{"compound": "ZnTe", "system": "at 1.5 GPa", "method": "PBE0@PBE", "computed smallest direct gap [eV]": 3.069, "experiment": "ZnTe (cubic, F-43m) at ambient pressure: band gap = 2.2 eV (298 K)"}
{"compound": "Cs2AgInCl6 double perovskite", "space_group": "Fm-3m", "system": "on the lattice of Cs2AgBiCl6", "method": "HSE06@PBE", "computed smallest direct gap [eV]": 2.400}
{"compound": "Ga2AlN3", "space_group": "P3m1", "system": "+2% biaxial strain in the (0001) plane, other dimensions held", "method": "B3LYP", "computed smallest direct gap [eV]": 3.832, "experiment": "Ga2AlN3 (alloy, P63mc): band gap = 4.09 eV (film, photoluminescence peak)"}
{"compound": "MgBe2N2", "space_group": "P-3m1", "method": "AM05", "computed smallest direct gap [eV]": 5.082}